Calculated properties

Ni2AsBi (space group P-6m2)
functional: PET-OMat-S (machine-learned potential)
formation energy: -0.08 eV per atom

ordered PbSe0.8Te0.2 (space group C2/m), (100) slab, d_slab = 18.9 Å
functional: DFT (PBEsol)
surface energy: 0.44 J/m²

HfTi3N2 (space group Amm2)
functional: r2SCAN meta-GGA
unit-cell parameter a: 3.087 Å
b: 7.008 Å
unit-cell parameter c: 7.252 Å

lanthanum manganese silicide (LaMn2Si2) (space group I4/mmm)
functional: DFT (PBEsol)
magnetic moment per atom: 0.68 Bohr magnetons per atom
measured: net moment 0.688 μB/atom (give or take 0.08, the ferromagnetic component of a canted order, at 3 K, by neutron diffraction, on a powder)

Hf6W6Bi3Sb (space group R3)
functional: PET-OMAD-S (machine-learned potential)
volume per atom: 18.9 A^3/atom

Zn3SeTe2 (space group P3m1), (11-20) slab, d_slab = 8.5 Å
functional: HSE06@PBE
ionisation energy: 5.87 eV

BaSiN2 (space group Cmce)
functional: RPBE
calculated band-gap energy: 3.00 eV
measured: optical gap 4.1 eV (roughly, at an unstated temperature)

W3S5Se, neutral point defect V(W) (next to 5 S and 1 Se) in a sheet, 27 atoms/cell
functional: DFT (PBE)
remark: doubtful
ionisation energy: 5.20 eV

Ta2O5 (space group Pmmn)
functional: DFT-LDA
calculated lowest direct bandgap: 2.616 eV
measured: Ta2O5 (Amm2): band gap 4.0 eV (powder, diffuse reflectance)

ordered ZnS0.8Te0.2 (space group I-4m2), (100) slab, d_slab = 7.8 Å
functional: HSEsol
remark: doubtful: the cells may differ in a second way, such as a distortion that only some of them made, so their differences needn't come from the stated change
calculated band-gap energy: 2.36 eV

smithsonite (ZnCO3) (space group R-3c)
functional: DFT (PBEsol)
hole conductivity effective mass (directional harmonic mean): 1.660 m₀

Ag-Cu compound AgCu (space group P3m1), (11-20) slab, d_slab = 6.9 Å
functional: DFT (PBEsol)
density of electronic states g(E) within roughly 0.2 eV on either side of the Fermi level: 0.288 states/eV per atom

WGeSn (space group C2/m)
functional: DFT (PBEsol)
volume per atom: 17.1 A^3/atom

Fe2P-type Ni2P, (10-10) slab, d_slab = 5.0 Å
functional: DFT-LDA
work function φ: 5.06 eV

lanthanum manganese silicide (LaMnSi2) (space group Cmcm), (001) slab, d_slab = 4.0 Å
functional: DFT (PBEsol)
density of electronic states g(E) within roughly 0.2 eV on either side of the Fermi level: 0.689 states/eV per atom
spin polarization P close to the Fermi level: -10.31 %
largest on-site spin moment: 2.918 Bohr magnetons

La4S3Te3 (space group Cm), Sb substituting for Te (site 3 of 3), 1 in 9
functional: PBE+D3(BJ)-ATM
total spin moment ms of the cell: 1 Bohr magnetons
largest on-site spin moment: 0.361 Bohr magnetons

beta-Ta2N
functional: DFT (PBE)
single-crystal elastic constant C33: 472.1 GPa
single-crystal elastic constant C44: 165.7 GPa

2H-SnS2 (space group P-3m1), 2D sheet, 5-layer
functional: PBE+D3(BJ)
ionisation energy: 6.59 eV
measured: SnS2 (P-3m1): ionisation energy 6.44 eV (single crystal, 300 K, slight surface contamination, possible band bending, XPS)

titanium molybdenum sulfide (TiMoS4) (space group P-6m2), neutral point defect Mo(S) (next to 3 Mo), 24 atoms per supercell, pure elements as reference
functional: rev-vdW-DF2
ΔEf: 3.76 eV

L10 CuNi (space group P4/mmm), (110) slab, d_slab = 10.5 Å
functional: WC
density of electronic states g(E) within roughly 0.2 eV on either side of the Fermi level: 1.665 states/eV per atom

ordered PtGe0.375Si0.625 (space group Pm), neutral point defect Ge(Si) (site 2 of 4), 32 atoms/cell
functional: r2SCAN meta-GGA
mean outward relaxation of the nearest neighbours around the defect: 0.051 Å
displacement d_max of the most displaced host atom: 0.102 Å

calcium lanthanum silicide (Ca3LaSi8) (space group P-4m2), neutral point defect O(i), 24 atoms per supercell, pure elements as reference
functional: r2SCAN meta-GGA
ΔEf: -3.43 eV

yttrium scandium nitride (YSc4N5) (space group Immm), neutral point defect V(N) (site 1 of 3), 30 atoms per supercell, pure elements as reference
functional: PET-MAD-S 1.6+D3(BJ) (machine-learned potential)
ΔEf: 4.54 eV

cesium barium iodide (CsBaI3) (space group Pnma)
functional: r2SCAN meta-GGA
volume per atom: 50.8 A^3/atom

δ′-NbN
functional: DFT (PBE)
unit-cell parameter a: 2.983 Å
unit-cell parameter c: 5.570 Å
measured: a = 2.97, c = 5.55 Å (δ')

gallium oxide (Ga2O3) (space group R-3), (11-20) slab, d_slab = 5.1 Å
functional: DFT (PBE)
ionisation energy: 7.16 eV

cadmium tin telluride (CdSnTe3) (space group R3m), (11-20) slab, d_slab = 8.7 Å
functional: DFT (PBE)
surface energy: 0.00 J/m²

titanium tin selenide (TiSnSe4) (space group C2/m)
functional: PBE+D3(BJ)
density of electronic states g(E) within roughly 0.2 eV on either side of the Fermi level: 0.342 states/eV per atom

ordered Ge0.5Si2.5N4 (space group Pm), point defect O(N) (site 3 of 8), on 1 of 16 sublattice sites
functional: DFT (PBEsol)
total spin moment ms of the cell: 1 Bohr magnetons
largest on-site spin moment: 0.116 Bohr magnetons

orthorhombic BaBr2 (space group Pnma), neutral Ba interstitial, 24-atom cell, Br-rich
functional: r2SCAN meta-GGA
ΔEf: 10.93 eV

B2 IrAl (space group Pm-3m), (110) surface, 14.8 Å film
functional: PET-OMAD-S (machine-learned potential)
surface energy: 2.05 J/m²

MoSSe, Cl substituting for Se in a sheet, 8.33% Cl
functional: DFT-LDA
remark: doubtful
work function φ: 4.07 eV